Cr4SiS8 (F-43m) | PBE | E_form: -0.7 eV/atom
Ba2LuBiO6 (R-3), species: O2, start: crystal | PBE | energy cost of O2 loss: 3.06 eV per molecule | relative mass loss Δm/m_0 for the first O2 release step: 2.1 %
Na2Bi2Al3F17 (P-1), no spin | r2SCAN+rVV10 | E_form: -3.3 eV/atom
KNiCrF6 (F-43m) | r2SCAN+U | energy relative to the most stable decomposition products: 16 meV per atom
YAu2 (Fd-3m) | PBE | E_form: -0.6 eV/atom; vs experiment: YAu2 (I4/mmm): formation enthalpy = -253.8 kJ/mol (high-temperature direct synthesis calorimetry)
CdCr2SeS3 (Imm2) | r²SCAN | mean atomic volume: 20 A^3/atom
CsTl4Br3Cl2 (R-3m) | r²SCAN | mass density: 5.59 g cm⁻³ | energy relative to the most stable decomposition products: 19 meV per atom | cohesive energy E_c: 2.81 eV/atom
Tl2SeO4 (P-3m1) | HSE06 | calculated minimum direct energy gap: 4.10 eV
Si2NCl7 (P1) | r2SCAN+D4 | mass density: 1.82 g cm⁻³ | energy relative to the most stable decomposition products: 217 meV per atom
KAu2As (R-3m) | HSEsol | E_form: -0.3 eV/atom
LiEu2CuGe2 (Imm2) | PBE | calculated band gap E_g: 0.0 eV
CaSc2ON2 (I4/mmm) | r²SCAN | mean atomic volume: 12 A^3/atom